Calculated properties

formula; space group; system; experiment; functional; remark; result
As2Te2S; C2/m, no. 12; -; -; r²SCAN+rVV10; -; V/N 27.0 Å^3/atom
Sm8ZrPd7Sb16; I-4m2, no. 119; -; -; r2SCAN; -; "mass per unit volume 8.43 g/cm3; decomposition energy ΔEd (compound minus competing phases) 64 meV atom⁻¹; DOS at EF 0.57 per eV per atom"
Tl2Cu2SnTe4; Fmm2; -; -; r²SCANh; -; calculated Eg 0.86 eV
Ba6Zn2O; P21/c; -; -; r²SCAN+rVV10; -; "mass per unit volume 4.65 g/cm3; decomposition energy ΔEd (compound minus competing phases) 48 meV atom⁻¹; cohesive energy of the solid 2.85 eV atom⁻¹; DOS at EF 0.81 per eV per atom"
Ga8TiGe3Br32; C2/m; -; -; rev-vdW-DF2; -; calculated Eg 0.35 eV
Sc4ZrN5; I4/m, no. 87; -; -; r2SCAN; -; "mass per unit volume 4.93 g/cm3; decomposition energy ΔEd (compound minus competing phases) -1 meV atom⁻¹; cohesive energy of the solid 6.74 eV atom⁻¹; DOS at EF 0.15 per eV per atom"
Fe5Pd; Cmmm, no. 65; -; -; r2SCAN; -; ΔEf -0.02 eV atom⁻¹
CoAsS; P213; neutral S vacancy; -; r2SCAN; -; change in net spin moment caused by a single vacancy 0.00 Bohr magnetons
Ti4NiC2(001) surface; I4/mmm, no. 139; -; -; r2SCAN; -; surface energy 2.25 J/m2
Ca2Mg(CO3)3; P31c, no. 159; -; -; r²SCAN+rVV10; -; net magnetization 0.00 Bohr magnetons per atom
CsCdInF6; Pnma, no. 62; no spin; -; r2SCAN; -; ΔEf -2.79 eV atom⁻¹
AgMg3Al4(HPO4)4(PO4)4·8H2O(001) surface; P1, no. 1; -; -; r2SCAN; perhaps lowered by a distortion; surface energy 0.68 J/m2
MgHg2Te3; Cc, no. 9; -; -; G0W0@r²SCAN (with r²SCAN's spin-orbit coupling added); -; "calculated lowest direct energy gap at the G0W0 level including spin–orbit interaction 0.97 eV; calculated Eg,dir − Eg (G0W0+SOC) 0.00 eV"
Mn4Fe2Ga3; C2/m, no. 12; -; -; r2SCAN; -; V/N 13.6 Å^3/atom
CsGaSe3; P2_1/c, no. 14; -; -; r²SCAN+rVV10; -; ΔEf -0.94 eV atom⁻¹
Sc4HfN5; R-3m, no. 166; -; -; r2SCAN; -; "mass per unit volume 6.23 g/cm3; cohesive energy of the solid 6.81 eV atom⁻¹; DOS at EF 0.131 per eV per atom"
PrPdZn; P-62m; compare: structure; -; PBEsol against the same structure relaxed again; -; PBEsol total energy minus that of the lower structure in the attempt's report 15 meV atom⁻¹
SrCa7Ge16O40; Cm; -; -; r²SCANh; -; ΔEf -2.29 eV atom⁻¹
Ti4P3; I-43d; -; volume = 14.65 Å³/atom (diffraction); r2SCAN; -; V/N 14.5 Å^3/atom
YAlGe(001) surface; Cmcm, no. 63; -; -; r2SCAN; -; surface energy 1.15 J/m2
SrEuO2; R-3m, no. 166; -; -; r2SCAN; -; ΔEf -2.98 eV atom⁻¹
Nb2W5; R-3m, no. 166; -; -; r2SCAN; -; "elongation of the Wulff shape 1.01; particle flatness (Wulff model) 1; ⟨γ⟩_Wulff 3.33 J/m2; nanoparticle formation energy (size 5 nm) 0.374 eV atom⁻¹; ECS sphericity 0.95"
Ca3HgFe12Ti16O48; R3, no. 146; -; -; r²SCAN+U; -; V/N 10.5 Å^3/atom
Tm2TiO5; Pnma, no. 62; -; -; r2SCAN; -; V/N 12.8 Å^3/atom
Ce3AsS3; P2_13, no. 198; -; -; r2SCAN; -; calculated smallest valence-to-conduction band separation at the same k-point 0.68 eV
Hf6CN5; C2/m; -; -; r2SCAN; -; ΔEf -1.82 eV atom⁻¹
NaInS2; R-3m, no. 166; -; -; the study of doping limits (r²SCAN, against HSE06's band edges); -; "n-type pinning energy below the CBM 0.18 eV; p-type pinning energy relative to the VBM 0.55 eV; higher of the two doping limits, each measured into the gap from its band edge 0.55 eV"
SrCaSi; Pnma; no spin; -; r2SCAN; -; "mass per unit volume 2.85 g/cm3; cohesive energy of the solid 3.40 eV atom⁻¹"
TlPrTe4; P4/nbm, no. 125; -; -; HSE06; 4f levels left out; "calculated smallest valence-to-conduction band separation at the same k-point 1.63 eV; calculated band gap including spin-orbit coupling 0.56 eV"
Zr3SiO; Cmcm; (010) surface; -; r²SCAN+rVV10; -; work function Φ 3.62 eV
LaSc2Si4; Immm, no. 71; -; -; r2SCAN; -; "shear modulus 61 GPa; E-modulus 152 GPa"
LaCu3; R-3m, no. 166; -; -; r2SCAN; -; net magnetization 0.00 Bohr magnetons per atom